{"compound": "InGa5As6", "space_group": "Cm", "method": "PBEsol", "V/N [A^3/atom]": 23.6}
{"compound": "hexagonal MoSSe", "space_group": "#187", "system": "biaxial ε_∥ = +3%, (0001) plane", "method": "PET-OMAD-S+D3(BJ) (machine-learned potential)", "V/N [A^3/atom]": 18.2}
{"compound": "8H-ZnS", "method": "PBE", "V/N [A^3/atom]": 20.1, "measured": "volume 19.71 Å³/atom (8-layer polytype, diffraction)"}
{"compound": "tetragonal ordered Ga0.75In0.25N", "space_group": "#139", "method": "PBEsol", "V/N [A^3/atom]": 10.3}
{"compound": "orthorhombic Cu3In5Sn3Sb", "space_group": "#38", "system": "uniaxial strain ∥ [010]: +1.6%", "method": "PBEsol", "V/N [A^3/atom]": 23.3}
{"compound": "NaCoW2O8", "space_group": "P2/c", "method": "PBE+U", "V/N [A^3/atom]": 12.2}
{"compound": "Ag3VO4", "space_group": "C2/c", "method": "PET-MAD-S 1.6 (machine-learned potential)", "V/N [A^3/atom]": 14.5, "measured": "volume 14.58 Å³/atom (100 K, diffraction)"}
{"compound": "trigonal Au4V2O7", "space_group": "#164", "method": "r²SCAN", "V/N [A^3/atom]": 13.6}